Yb2Ni12As7 (P-6): theory against experiment

Band gap
- lab: 0 eV (a metal, no gap)
- calculated, DFT (r2SCAN): 0.00 eV

Bulk modulus
- lab: 111.3 GPa (powder, synchrotron XRD in a diamond anvil cell)
- calculated, DFT (r2SCAN): 152 GPa